First-principles data

CdZnS2 in Pmm2, P substituting for S (next to 4 Cd), 1 in 12 | DFT (PBEsol) (remark: doubtful) | substitution energy: 2.28 eV
HfMn$_{2}$ in P6$_{3}$/mmc, (10-10) face, 8.4 Å thin film | DFT (PBEsol) (remark: doubtful) | net magnetization: 0.44 Bohr magnetons per atom
scheelite ScVO$_{4}$, $\mathrm{Zn_{V}}$, 1 out of 4 | r2SCAN+rVV10 | substitution energy: 9.34 eV
YScCSe in P6$_{3}$mc, (11-20) face, 3.6 Å thin film | hybrid DFT (HSE06) | theoretical band gap: 2.10 eV
LaCuO$_{3}$ in Imma, $\mathrm{Zn_{Cu}}$, 1 out of 8 | r2SCAN+rVV10 | substitution energy: -1.16 eV
wolframite-type ScNbO4 in P2/c | HSE12s | theoretical largest energy gap near the Fermi level: 5.570 eV | theoretical HOMO-LUMO gap: 5.570 eV [observed: optical gap = 4.8 eV (from a fit with excitons, not a Tauc plot, at room temperature, by diffuse reflectance, on a powder)]
Sc2VRh5B2 in P4/mbm, Zr substituting for V, 1 in 4 | hybrid DFT (HSE06) (remark: doubtful: the cell isn't fully relaxed) | mean density of states in a window of roughly ±0.4 eV centred on E$_{F}$: 0.185 states/eV per atom | spin polarization ratio near the Fermi energy: 4.26 % | total magnetization of the cell: 6.014 μ_B | maximum local spin moment: 1.842 μ_B
tetragonal YC2 in I4/mmm, La substituting for Y, 1 in 8 | r2SCAN+SOC | mean density of states in a window of roughly ±0.4 eV centred on E$_{F}$: 0.261 states/eV per atom
MgY2Au in P4/mmm, (110) surface, 12.9 Å film | hybrid DFT (HSE06) | work function φ: 3.57 eV
KInTe2 in I4/mcm, neutral Te-on-In antisite, 32-atom cell, from the pure elements | PBEsol+D3(BJ) (remark: doubtful: it includes the strain energy of another functional's geometry) | formation energy E$_{f}$: 2.08 eV
WPt$_{2}$Ge$_{3}$ in Pmc2$_{1}$, (010) face, 9.3 Å thin film | DFT (PBEsol) | mean density of states in a window of roughly ±0.2 eV centred on E$_{F}$: 0.676 states/eV per atom
BaMgBiH in P3m1 | DFT (LDA) | effective mass of electrons: 0.25 m_e
VRh3 in Pm-3m, Ag substituting for Rh, 1 in 24 | DFT (r2SCAN) | substitution energy: 1.61 eV
Cd$_{6}$STe$_{5}$ in P3m1, $\mathrm{Al_{Cd}}$ (site 4 of 6), 1 out of 18 | r2SCAN+D3(BJ)-ATM (remark: doubtful: it includes the strain energy of another functional's geometry) | substitution energy: 1.09 eV
In$_{4}$Ga$_{3}$N$_{7}$ in Cm, $\mathrm{C_{N}}$ (site 6 of 7), 1 out of 21 | DFT (r2SCAN) | lattice parameter a: 5.850 Å | b: 3.378 Å | c: 19.66 Å | mean dopant–neighbour distance over the 4 closest atoms: 2.140 Å | volume change per atom: 0.313 %
MnS2O6F2 in P-3, neutral F vacancy, 33-atom cell | DFT (LDA) | total magnetization of the cell: 14 μ_B | maximum local spin moment: 4.629 μ_B
Sr2PbO4-type Cd$_{2}$SnO$_{4}$, $\mathrm{Rh_{Cd}}$, 1 out of 8 | TM | total magnetization of the cell: 2.938 μ_B | maximum local spin moment: 2.208 μ_B
LaRhCoAs2 in P4/nmm | WC | mean density of states in a window of roughly ±0.4 eV centred on E$_{F}$: 0.576 states/eV per atom
La4Sc in I4/mmm | DFT (r2SCAN) | lattice parameter a: 3.720 Å | c: 24.86 Å | ρ$_{calc}$: 5.798 g cm⁻³ | ⟨d$_{NN}$⟩: 3.553 Å | separation of the closest pair of atoms: 3.472 Å
TaCrN in P31m, $\mathrm{O_{N}}$ (site 2 of 2), 1 out of 9 | r2SCAN+rVV10 | mean density of states in a window of roughly ±0.4 eV centred on E$_{F}$: 0.698 states/eV per atom
BeCd$_{4}$Te$_{5}$ in Cm, $\mathrm{Sb_{Te}}$ (next to 1 Be), 1 out of 15 | DFT (r2SCAN) | substitution energy: 1.75 eV
Mg$_{4}$Ag$_{5}$Sn in P4/mmm, (110) face, 9.6 Å thin film | r2SCAN+D3(BJ)-ATM | surface energy σ: 0.89 J m-2
HfPdSn in P63mc, Mo substituting for Hf, 1 in 12 | WC | mean density of states in a window of roughly ±0.4 eV centred on E$_{F}$: 0.334 states/eV per atom
Ni$_{5}$ZnAl$_{2}$ in Cmmm | r2SCAN+rVV10 | mean density of states in a window of roughly ±0.4 eV centred on E$_{F}$: 0.422 states/eV per atom